Calculated properties

Compound	Symmetry	System	Method	Remark	Result	observed
Y3Sb2Bi	P-3m1	-	PET-OMat-S (machine-learned potential)	-	C44 43.69 GPa; polycrystalline Poisson's ratio ν (Hill average) 0.273; aggregate compressional wave velocity VP 3.790 km/s; transverse sound velocity vt of the polycrystalline aggregate 2.117 km/s; ΘD (elastic) 224.5 K	-
In2B2N3P	Imm2	-	r2SCAN	-	theoretical density 5.277 g/cc; mean distance to the closest neighbouring atom 1.730 angstrom; a-axis lattice constant 3.205 angstrom; lattice constant b 9.412 angstrom; unit cell dimension c 6.765 angstrom; average distance from the P site to its 2 nearest neighbors 1.908 angstrom	-
chromium molybdenum phosphide CrMoP2	P-6m2	12% unlike-species pairs, P-6m2 ordering	PBEsol+DMFT	-	maximum PM-phase persistent d-shell moment 0.355 Bohr magnetons; highest instantaneous on-site magnetic moment of the d electrons 1.962 Bohr magnetons; QP mass enhancement 1.288	-
Sn2CdHgTe4	P2/m	-	r2SCAN	-	E_form -0.2 eV atom⁻¹	-
I2Br	C2	+1% uniaxial strain along [100]	HSE06+D3	doubtful: it relaxed to a cell whose proportions differ from the given one's by over 8%	cell volume per atom 46 Å³/atom	-
barium silicide BaSi2	P6/mmm	-	PET-OMat-S (machine-learned potential)	-	E_form -0.3 eV atom⁻¹	BaSi2 (Pnma): formation enthalpy -140 kJ/mol (powder, Knudsen effusion vapour pressures)
Ni2AuIn2	P3m1	at 4 GPa	SevenNet-0 (machine-learned potential)	-	cell volume per atom 17 Å³/atom	-
intermetallic Hf4Pt3Ag	Pm	-	SevenNet-0 (machine-learned potential)	-	cell volume per atom 19 Å³/atom	-